(110)-oriented F$_6$Ni$_4$O surface (space group P4/mbm, tetragonal), slab: large / the study of adsorption in HSE06+D4 (starting from r2SCAN's structures) / E$_{ads}$ of CO (HSE06+D4) -0.77 eV
Ag2GeS3 (space group Cc) / DFT-HSE06 / V/N 22.6 Å³ per atom; vs measured: Ag2GeS3 (Cmc21): volume = 22.06 Å³/atom (diffraction)